K2CdO2 (No. 60) | r²SCAN | ε∞ 3.34 | ε_ion 6.60 | n 1.83 | linear birefringence 0.190 | below-bandgap Fresnel reflectance 0.086 | clamped-ion polarisability 9.99 Å³ per formula unit
titanium oxide sulfate (No. 62) | r²SCAN (remark: has imaginary modes) | ε∞ 3.70 | n 1.92 | linear birefringence 0.164 | below-bandgap Fresnel reflectance 0.100 | clamped-ion polarisability 10.9 Å³ per formula unit | maximum polar-mode LO frequency ωLO 1283 cm⁻¹
germanium(II) sulfide (No. 44) | HSE | ε∞ 7.71 | n 2.78 | linear birefringence 0.387 | below-bandgap Fresnel reflectance 0.221 | clamped-ion polarisability 7.88 Å³ per formula unit [measured: GeS (Pnma): electronic permittivity 14.8 (along c), refractive index 3.267 (at 589 nm)]
Ba2BiRuO6 (No. 225) | r2SCAN and HSE06 (remark: has imaginary modes) | ε∞ 6.92 | n 2.63 | linear birefringence 0.000 | below-bandgap Fresnel reflectance 0.202 | clamped-ion polarisability 24.2 Å³ per formula unit | maximum polar-mode LO frequency ωLO 672 cm⁻¹
CuPtF6 (No. 2) | r2SCAN and HSE06 | ε∞ 2.95 | ε_ion 2.08 | n 1.72 | linear birefringence 0.048 | below-bandgap Fresnel reflectance 0.070 | clamped-ion polarisability 9.09 Å³ per formula unit
barium metagermanate (No. 189) | HSE | ε∞ 2.88 | n 1.70 | linear birefringence 0.097 | below-bandgap Fresnel reflectance 0.067 | clamped-ion polarisability 8.29 Å³ per formula unit [measured: BaGeO3 (hexagonal): refractive index 1.726 (at 589 nm, greatest principal value)]
spinel zinc indate (No. 227) | HSE | ε∞ 3.90 | n 1.98 | linear birefringence 0.000 | below-bandgap Fresnel reflectance 0.108 | clamped-ion polarisability 10.4 Å³ per formula unit
CaSnF6 (No. 148) | HSE | ε∞ 1.87 | n 1.37 | linear birefringence 0.005 | below-bandgap Fresnel reflectance 0.024 | clamped-ion polarisability 7.34 Å³ per formula unit
Li2MnO2 (No. 164) | r2SCAN+U and HSE06 | ε∞ 3.44 | ε_ion 9.65 | n 1.86 | linear birefringence 0.039 | below-bandgap Fresnel reflectance 0.090 | clamped-ion polarisability 4.91 Å³ per formula unit
K4BeAs2 (R-3m) | HSE | ε∞ 4.15 | n 2.04 | linear birefringence 0.193 | below-bandgap Fresnel reflectance 0.117 | clamped-ion polarisability 28.8 Å³ per formula unit
orthorhombic calcium metaplumbate | HSE | ε∞ 4.93 | n 2.22 | linear birefringence 0.036 | below-bandgap Fresnel reflectance 0.144 | clamped-ion polarisability 9.26 Å³ per formula unit
NaCl-type potassium iodide | HSE | ε∞ 2.76 | n 1.66 | linear birefringence 0.000 | below-bandgap Fresnel reflectance 0.062 | clamped-ion polarisability 7.58 Å³ per formula unit [measured: electronic permittivity 2.69 (NaCl structure, square of refractive index), refractive index 1.677 (rock-salt)]